DFT results

According to PBE, ScRe6Sn6 in P6/mmm, hexagonal has a formation enthalpy of 0.29 eV per atom. At the MACE-MPA-0 (machine-learned potential) level, ordered AuIn1.25Ga0.75 in P-43m, cubic shows an average volume per atom of 23.2 Å³ per atom. According to PBE, disilicon dinitride oxide in Cmc2_1, orthorhombic (-0.5% uniaxial strain parallel to [001]) has a unit cell dimension a of 8.972 Å, a b-axis lattice constant of 5.550 Å, a c-axis length of 4.871 Å, a ρ of 2.743 g/cm3, a mean NN distance of 1.676 Å and a smallest first-neighbour distance of oxygen of 1.639 Å. Experimentally, Si2N2O (Cmc21) has a = 8.871, b = 5.491, c = 4.85 Å (diffraction, on the paper's own axes). Experimentally, unstrained Si2N2O (orthorhombic, Cmc21) has a density of 2.81 g/cm³ (theoretical density). At the PBE level, an atomically thin sheet of ordered SnS0.5Se0.5 (uniaxial strain of +1.2% parallel to the shortest primitive vector) (remark: without LO-TO splitting) shows a highest-frequency Γ mode without LO–TO splitting of 267 cm^-1. According to MACE-MPA-0 (machine-learned potential), TaSi2CGe2 in P3m1 (-4.5% biaxial strain in the (0001) plane, other dimensions held) has an elastic strain energy of 37.84 meV/atom and an average of the two in-plane principal stresses (tension taken as positive) of -8.557 GPa. According to PET-MAD-S 1.6 (machine-learned potential), lithium zinc nitride in P-43m, cubic has a bulk modulus B of 108 GPa. According to PBEsol, ordered Hf0.2Zr0.8Se2 in R-3m, rhombohedral (remark: doubtful: it includes the strain energy of another functional's geometry) has a formation enthalpy of -1.02 eV per atom. According to HSEsol, Bi2InN3 in P-3m1, trigonal has a computed band gap of 0.00 eV. At the PET-OMAD-S (machine-learned potential) level, Zr2SiGe in Immm shows a formation enthalpy of -0.65 eV per atom. At the PBEsol level, InCuO in Cmme, orthorhombic (pressure: 3 GPa) shows a ρ of 7.034 g/cm3, a mean NN distance of 1.993 Å, a smallest first-neighbour distance of indium of 2.292 Å and a longest In–neighbour distance in the first coordination sphere of 2.292 Å. According to r2SCAN, ordered TiSi0.5Ge0.5O4 in Immm, orthorhombic (ε_biax = +1.5% in the (001) plane, all other strains zero) has a computed direct band gap of 1.582 eV. At the r2SCAN+rVV10 level, ordered FeSe0.5Te0.5 in P4mm, tetragonal shows an electronic density of states near the Fermi level (within about 0.2 eV) of 0.634 states/eV per atom, a Fermi velocity averaged over the Fermi surface of 3.557 10⁵ m/s, a spin polarization ratio near the Fermi energy of 34.76 % and a maximum local spin moment of 2.530 μ_B. According to r2SCAN, Rb2Sn2O3 in R-3m, rhombohedral has an average volume per atom of 23.3 Å³ per atom. Experimentally, Rb2Sn2O3 (R-3m) has a volume of 23.07 Å³/atom (diffraction). At the GW (G₀W₀@PBE) level, scandium niobate in P-4m2, tetragonal shows a computed band gap of 2.90 eV. Experiment gives ScNbO4 (monoclinic wolframite-type, P2/c) a band gap of 4.8 eV (powder, UV-vis diffuse reflectance). At the Stillinger-Weber (force field) level, ordered Zn0.5Hg0.5Se0.25Te0.75 in Cm, monoclinic shows an average volume per atom of 29.3 Å³ per atom. At the PBE level, ordered W0.5Mo0.5Al5 in P312, trigonal shows an electronic density of states near the Fermi level (within about 0.4 eV) of 0.191 states/eV per atom. According to HSE06@PBE, SnC7 in P-43m, cubic has a computed band gap of 2.40 eV. At the SevenNet-l3i5 (machine-learned potential) level, an atomically thin sheet of tin monoxide (in-plane εxx = εyy = +2%) shows an elastic strain energy of 6.447 meV/atom and a mean in-plane stress (σxx + σyy)/2 (negative in compression) of 1.315 N/m. According to MACE-MPA-0 (machine-learned potential), Rh2Cu3Al3 in P-6m2, hexagonal has an average volume per atom of 14.6 Å³ per atom. According to GFN1-xTB (tight binding), Ga2AlAs3 in Imm2, orthorhombic ((001) biaxial strain, ε = -1.5%) has an average volume per atom of 22.9 Å³ per atom. According to r2SCAN, Rb4Pd3Ni3S8 in C2 (+1% biaxial strain in the (001) plane) has a unit cell dimension a of 5.936 Å, a b-axis lattice constant of 27.54 Å, a c-axis length of 6.015 Å, a ρ of 4.199 g/cm3, a mean NN distance of 2.520 Å and a smallest first-neighbour distance of palladium of 2.343 Å. At the PBEsol level, CoFe in P-6m2, hexagonal (+2% uniaxial strain parallel to [0001]) (remark: doubtful) shows an average volume per atom of 9.9 Å³ per atom. In experiments on unstrained CoFe (Pm-3m), the volume is 11.66 Å³/atom (diffraction). According to SevenNet-0+D3(BJ) (machine-learned potential), Ga2GeSiO7 in Cm, monoclinic has an average volume per atom of 11.2 Å³ per atom. According to vdW-DF-cx, ordered Mg0.5Zn0.5O in P4/mmm, tetragonal ((001) biaxial strain, ε = +3%) has a lowest Γ-point phonon frequency excluding acoustic modes (imaginary reported as negative) of 141.8 cm^-1.